Computed values

We ran DFT (PBE) on zinc-blende GaP in F-43m (at 1 GPa) and found that its directionally averaged hole effective mass (harmonic mean) is 0.217 m0. When GaP (sphalerite, F-43m) at ambient pressure is measured, the hole mass is 0.67 m_e.
When rock-salt NbC in Fm-3m (at 2.5 GPa) is calculated with PET-OMAD-S (machine-learned potential) (remark: without LO-TO splitting), the highest phonon wavenumber at q = 0 (without LO–TO splitting) is 527 1/cm. In experiments on NbC (Fm-3m) at ambient pressure, the zone-centre TO phonon is 17 THz (zone-centre optical mode, TO and LO not distinguished).
We ran DFT (PBEsol) on Ti in P6/mmm (at 12 GPa) (remark: doubtful) and found that its 300 K lattice-scattering resistivity along c is 37.43 micro-ohm cm. In the lab, Ti (P63/mmc) at ambient pressure shows a resistivity of 48 μΩ cm (single crystal, along c, 273 K).
We ran DFT (PBEsol) on SrSi in Cmcm, No. 63 (remark: doubtful) and found that its mean Fermi velocity ⟨v_F⟩ is 3.556 10⁵ m/s.
We ran DFT (PBE) on WMo3 in P4/mmm, No. 123 and found that its average volume per atom is 15.9 A^3/atom.
When LiSbTe2 in R-3m, No. 166 is calculated with DFT (PBEsol), the calculated band gap is 0.67 eV.
When VRuN in P4/nmm is calculated with PET-OMAD-S (machine-learned potential), the c44 is 120.1 GPa, the ν (Hill average) is 0.281, the longitudinal sound velocity v_l (polycrystalline) is 7.452 km s⁻¹, the shear sound speed (polycrystalline) is 4.116 km s⁻¹ and the Debye temperature from elastic constants is 629.4 K.
We ran PET-MAD-S 1.6+D3(BJ) (machine-learned potential) on MgGeN2 in R-3m, No. 166 and found that its ΔE_f is -0.61 eV atom⁻¹.
We ran DFT (PBEsol) on antifluorite Na2S in Fm-3m (at 1.5 GPa) and found that its average volume per atom is 22.0 A^3/atom. As measured, Na2S (Fm-3m) at ambient pressure has a volume of 23.39 Å³/atom (diffraction).
When zinc-blende ZnSe in F-43m (-2.4% biaxial strain in the (001) plane) is calculated with PBE+D3, the E_strain is 6.826 meV/atom and the ⟨σ_∥⟩ (tension positive) is -1.994 GPa.
When moissanite-6H (SiC) (started as P63mc (form 2)) is calculated with PET-OMat-S (machine-learned potential), the in-plane (⊥ c) lattice thermal conductivity at room temperature is 360.0 W/(m K). Measurements on it find a thermal conductivity of 4.9 W/(cm K), or 490 W/(m K) (6H, in the basal plane, 298 K).
When In in I4/mmm, No. 139 (at 1.5 GPa) is calculated with DFT (r2SCAN) (remark: doubtful), the density of states within about 0.2 eV of the Fermi energy is 0.417 states/eV per atom, the mean Fermi velocity ⟨v_F⟩ is 15.85 10⁵ m/s, the orientationally averaged unscreened plasma frequency is 10.97 eV, the free-carrier plasma energy in the ab plane is 10.96 eV, the intraband plasma frequency ω_p (E ∥ c) is 10.98 eV and the directionally averaged resistivity–mean free path product is 6.944 10⁻¹⁶ Ω m². As measured, In (I4/mmm) at ambient pressure has a plasma energy of 10.9 eV (unrestricted Drude plus two-Lorentz fit).